First-principles data

Calculations on HfNiGe in F-43m (on the lattice of HfNiSn) with LAK yield a maximum atom-resolved spin moment of 0.000 μB. Calculations on Li2CrO3 in C2/c with r²SCAN yield a maximum atom-resolved spin moment of 2.000 μB. Calculations on RuBiO3 in R-3 with PBE+D3(BJ) yield a maximum atom-resolved spin moment of 0.647 μB. Calculations on CoZnTi2O6 in P1 with r²SCAN yield a maximum atom-resolved spin moment of 2.670 μB. With PBEsol, we obtain for triphylite (lithium iron(II) phosphate) (+1.5% uniaxial strain along [100]) (remark: not the ground state) a maximum atom-resolved spin moment of 3.585 μB, a strain energy of 0.609 meV/atom and a uniaxial stress σ (positive in tension) of 1.579 GPa. As measured, unstrained LiFePO4 (olivine, Pnma) has an ordered moment of 3.93 μB (single crystal, for Fe, 10 K, single-crystal neutron diffraction). With PBE+U, we obtain for BaFe2SnO6 in R3 a maximum atom-resolved spin moment of 4.062 μB. Calculations on inverse Heusler Mn2CoAl (+1.6% biaxial strain in the (001) plane) with PBE (remark: doubtful) yield a maximum atom-resolved spin moment of 2.465 μB. Calculations on spinel magnesium chromite with r²SCAN (remark: not the ground state) yield a maximum atom-resolved spin moment of 2.907 μB. Experimentally, it has an ordered moment of 2.2 μB (spinel, for Cr). Calculations on Ni3O2F4 in Pmn21 with r²SCAN (remark: not the ground state) yield a maximum atom-resolved spin moment of 1.904 μB. With rVV10, we obtain for VNiP2S6 in C2 a maximum atom-resolved spin moment of 2.094 μB. With PBE, we obtain for iron difluoride (FeF2) in P42/mnm a maximum atom-resolved spin moment of 3.504 μB. Experiment gives FeF2 (P42/mnm) an ordered moment of 4 μB (for Fe, 23 K). Calculations on PtFeSn2O6 in Cmmm with r²SCAN yield a maximum atom-resolved spin moment of 3.690 μB. With rev-vdW-DF2, we obtain for manganous chloride (MnCl2) in C2/m (-1% uniaxial strain along [100]) a maximum atom-resolved spin moment of 4.398 μB, a strain energy of 0.441 meV/atom and a uniaxial stress σ (positive in tension) of -0.507 GPa. Calculations on BaMn2Sb2O7 in C2 with r²SCAN yield a maximum atom-resolved spin moment of 3.630 μB. With PBE, we obtain for FePtGe2 in P21 a maximum atom-resolved spin moment of 1.722 μB. With PBE, we obtain for TiVO3 in R3c (-2% biaxial strain in the (10-10) plane) a maximum atom-resolved spin moment of 1.784 μB, a strain energy of 8.248 meV/atom and an average of the two in-plane principal stresses (tension taken as positive) of -6.180 GPa. Calculations on CdMnO3 in I4/mcm with LDA yield a maximum atom-resolved spin moment of 2.503 μB. With r²SCAN, we obtain for Ba3TiCr2O9 in P63/mmc a maximum atom-resolved spin moment of 2.120 μB. Calculations on CuMnSbO4 in Pnma with r²SCAN yield a maximum atom-resolved spin moment of 4.540 μB. With PBE+U, we obtain for MnZnO2 in Pmc21 (-3% biaxial strain in the (001) plane) a maximum atom-resolved spin moment of 4.472 μB. With LDA (VWN), we obtain for EuGa4 in I4/mmm (+3% biaxial strain in the (001) plane) a maximum atom-resolved spin moment of 6.744 μB. Calculations on Eu3CrB7 in Cmcm with PBE+U yield a maximum atom-resolved spin moment of 6.660 μB. With PBE, we obtain for FeNiP6 in C2/m a maximum atom-resolved spin moment of 0.000 μB. With r²SCAN, we obtain for CuCdVO4 in Cmcm a maximum atom-resolved spin moment of 0.000 μB. With PBE, we obtain for LaGdV2O6 in P4/mmm (at 4 GPa) (remark: not the ground state) a maximum atom-resolved spin moment of 6.668 μB. With PBEsol, we obtain for PbSrFeBiO6 in F-43m (on the lattice of BaSrFeBiO6) a maximum atom-resolved spin moment of 2.438 μB. With PBE+U, we obtain for brownmillerite Sr2ScFeO5 a maximum atom-resolved spin moment of 4.150 μB. With r²SCAN, we obtain for Mg2MnFe2O5 in P1 a maximum atom-resolved spin moment of 4.450 μB. Calculations on ScNiBi in F-43m (on the lattice of ScNiSb) with LDA yield a maximum atom-resolved spin moment of 0.000 μB, a ν_VRH of 0.288, a longitudinal acoustic velocity (polycrystalline average) of 5.138 km s⁻¹, an isotropic aggregate VS of 2.802 km s⁻¹ and a Debye temperature from elastic constants of 356.5 K. With r²SCAN, we obtain for NaBaMnF6 in Cc a maximum atom-resolved spin moment of 3.740 μB. With PBE, we obtain for Mn3Co5C2 in P4/mbm a maximum atom-resolved spin moment of 3.390 μB. With r²SCAN, we obtain for Ca2CoSn2O7 in P-421m a maximum atom-resolved spin moment of 2.630 μB.